AlPO4 [Cmcm] was studied in DFT (r2SCAN), where its volume per atom equals 9.7 Å^3/atom. When AlPO4 (P3121) is measured, the volume is 12.86 Å³/atom (diffraction). Within r2SCAN+U, MoF3 (molybdenum trifluoride) [No. 221] is found to have a volume per atom of 17.4 Å^3/atom. In the lab, MoF3 (Pm-3m) shows a volume of 14.81 Å³/atom (diffraction). Within hybrid DFT (HSE06), TaMo2O6 [No. 102] is found to have a volume per atom of 11.6 Å^3/atom. W2N3 (ditungsten trinitride) [No. 167] was studied in DFT (r2SCAN), where its volume per atom equals 10.8 Å^3/atom. Within DFT (r2SCAN), BaZrNbSe5 [No. 1] is found to have a volume per atom of 29.0 Å^3/atom. Co2B2O3Se3 [P1] was studied in r2SCAN+rVV10, where its volume per atom equals 14.2 Å^3/atom. Within DFT (r2SCAN), Co4Rh5Pt [No. 38] is found to have a volume per atom of 13.1 Å^3/atom. CoNi3Al4 [No. 229] was studied in DFT (r2SCAN), where its volume per atom equals 11.7 Å^3/atom. Within DFT (r2SCAN), GaZrO4 [C2/m] is found to have a volume per atom of 12.4 Å^3/atom. VSiF7 [No. 2] was studied in r2SCAN+U+rVV10, where its volume per atom equals 14.0 Å^3/atom. In2CrO3 [P-3] was studied in r2SCAN+U, where its volume per atom equals 14.0 Å^3/atom. Within r2SCAN+rVV10, Sn3S5 [No. 12] is found to have a volume per atom of 25.6 Å^3/atom. Within DFT (r2SCAN), Zr4TaB2 [No. 59] is found to have a volume per atom of 17.1 Å^3/atom. Within r2SCAN+U, CuCdO2 [No. 15] is found to have a volume per atom of 11.3 Å^3/atom. Within r2SCAN+U, MnFe6In3GaTiO18 [No. 7] is found to have a volume per atom of 11.3 Å^3/atom. BeB2O4 [Cc] was studied in DFT (r2SCAN), where its volume per atom equals 7.1 Å^3/atom. Within r2SCAN+rVV10, Mn3CoP3 [No. 11] is found to have a volume per atom of 12.8 Å^3/atom. Mn2Rh2S5 [C2/c] was studied in r2SCAN+rVV10, where its volume per atom equals 16.4 Å^3/atom. AlSnTaO6 [P312] was studied in r2SCAN+rVV10, where its volume per atom equals 10.5 Å^3/atom. KBiS [P-3m1] was studied in optB86b-vdW, where its volume per atom equals 36.7 Å^3/atom. Within DFT (r2SCAN), L12 Co3Pd is found to have a volume per atom of 12.0 Å^3/atom. ZrVSbO7 [No. 131] was studied in r2SCAN+rVV10, where its volume per atom equals 13.3 Å^3/atom. Zr6AlGe [No. 8] was studied in DFT (r2SCAN), where its volume per atom equals 21.1 Å^3/atom. Cu4GeO4 [No. 12] was studied in DFT (r2SCAN), where its volume per atom equals 11.2 Å^3/atom. Gd2IrO5 [No. 12] was studied in DFT (r2SCAN), where its volume per atom equals 13.9 Å^3/atom. rhombohedral germanium selenide [No. 160] was studied in optB86b-vdW, where its volume per atom equals 23.0 Å^3/atom. When GeSe (Pnma) is measured, the volume is 22.57 Å³/atom (diffraction). BeV2O6 [No. 5] was studied in hybrid DFT (HSE06), where its volume per atom equals 15.1 Å^3/atom. Within r2SCAN+rVV10, YSbSe4 [No. 62] is found to have a volume per atom of 26.3 Å^3/atom. Within DFT (r2SCAN), Ba2LaSc2AlO8 [No. 26] is found to have a volume per atom of 14.3 Å^3/atom. Within DFT (r2SCAN), SrCaMoO5 [No. 33] is found to have a volume per atom of 13.3 Å^3/atom. Within DFT (r2SCAN), Ga2RuO5 [No. 10] is found to have a volume per atom of 10.5 Å^3/atom. Within r2SCAN+rVV10, NiTi2Te5 [No. 166] is found to have a volume per atom of 25.7 Å^3/atom.